DFT results

Compound & Symmetry & Case & Functional & Result & experiment \\
\hline
tetragonal gadolinium vanadate (GdVO₄) & No. 141 & (110) facet, 7.7 Å thick film & GGA-PBE & mean distance to the closest neighbouring atom 1.826 Å; separation of the film's two opposite outermost atomic planes 7.085 Å; shortest nearest-neighbor distance 1.710 Å & - \\
hexagonal CdH₂O₂ & - & - & SevenNet-l3i5+D3(BJ) (machine-learned potential) & volume per atom 10.0 Å3/atom & CdH2O2 (Cm): volume = 9.85 Å³/atom (diffraction) \\